Simulation summary

At the GGA-PBEsol level, orthorhombic Ta₂Pd [Fmmm] shows a V/N of 16 Å^3/atom.
According to PET-OMAD-S+D3(BJ) (machine-learned potential), LiRbNa2S2 [P4mm] has a V/N of 23 Å^3/atom.
According to r2SCAN+SOC, orthorhombic Pd₄Al₃ [Immm] has a V/N of 15 Å^3/atom.
According to GGA-PBEsol, Zr3Zn2Sn [P4/mmm] has a V/N of 19 Å^3/atom.
According to LC-ωPBE, tetragonal BaCu₂Se₂ [I4₁/amd] has a V/N of 28 Å^3/atom. In the lab, BaCu2Se2 (Pnma) shows a volume of 21.75 Å³/atom (diffraction).
At the BKS (force field) level, moganite (silicon dioxide) (remark: doubtful) shows a V/N of 12 Å^3/atom. In the lab, SiO2 (C2/c) shows a volume of 12.67 Å³/atom (298 K, diffraction).
According to GGA-PBEsol, tetragonal W₃ZrTi₂N₆ [P4/mmm] has a V/N of 10 Å^3/atom.
According to PBEsol+D3(BJ), rhombohedral bismuth oxide fluoride (BiOF) [R-3m] has a V/N of 15 Å^3/atom. As measured, BiOF (P4/nmm) has a volume of 14.57 Å³/atom (diffraction).
At the rev-vdW-DF2 level, tetragonal NiCuS₂ [P-4m2] shows a V/N of 17 Å^3/atom.
According to PET-OMAD-S (machine-learned potential), Rh5Pb [P2/m] has a V/N of 15 Å^3/atom.
At the GGA-PBEsol level, tetragonal titanium monoboride (TiB) [I4₁/amd] shows a V/N of 10 Å^3/atom. In experiments on TiB (Pnma), the volume is 10.67 Å³/atom (diffraction).
According to PET-MAD-S 1.6 (machine-learned potential), tetragonal ordered CdS₀.₂₅Se₀.₂₅Te₀.₅ [I-42m] has a V/N of 31 Å^3/atom.